First-principles data

HSE06 hybrid DFT predicts that O vacancy in BaNb2V2O11 (R-3m) (site 9d at 0.5 0 0.5) (remark: further charges may be stable; By its imaginary polar vibration the perfect crystal would distort at 0 K, and these numbers are for the undistorted form) has a transition level above valence band (+2/+1) of 3.58 eV, a transition level below conduction band (+2/+1) of 0.00 eV, a transition level above valence band (+1/0) of 3.58 eV and a transition level below conduction band (+1/0) of 0.00 eV. r2SCAN with HSE06 band edges predicts that Ca on Ag's site in Ca2AgBiS4 (Fmm2) has a transition level above valence band (+1/0) of 1.31 eV and a transition level below conduction band (+1/0) of 0.00 eV. r2SCAN meta-GGA gives a (1 0 0) slab of Sr4YIn5 intermetallic (P4/mmm) (terminated by 4 In (out of 5 In) over Sr4Y) a work function of 3.9 eV. HSE06 hybrid DFT predicts that the point defect O_i in orthorhombic As2O5 (remark: further charges may be stable) has a transition level above valence band (0/-1) of 3.19 eV and a transition level below conduction band (0/-1) of 0.58 eV. r2SCAN+U predicts that the double perovskite Sr2MnMoO6(0 1 0) surface (P21/c) (terminated by O over O, from the bulk band edges) has an electron affinity of 3.8 eV. r2SCAN meta-GGA gives the Zr3SiO8(1 0 1) surface (I-42m) (terminated by O over Zr and O, from the bulk band edges) an electron affinity of 1.9 eV. HSE06 hybrid DFT predicts that C on Ga's site next to C on N's site in wurtzite GaN (P63mc) (remark: the host may rearrange around C_Ga–C_N(+4); C_Ga–C_N(+4) may not be converged; the host may rearrange around C_Ga–C_N(+3)) has a transition level above valence band (+4/+3) of 0.56 eV and a transition level below conduction band (+4/+3) of 2.64 eV. r2SCAN meta-GGA gives U2SbN2 (I4/mmm) a volume of 19 Å³ per atom. When U2SbN2 (I4/mmm) is measured, the volume is 18.67 Å³/atom (diffraction).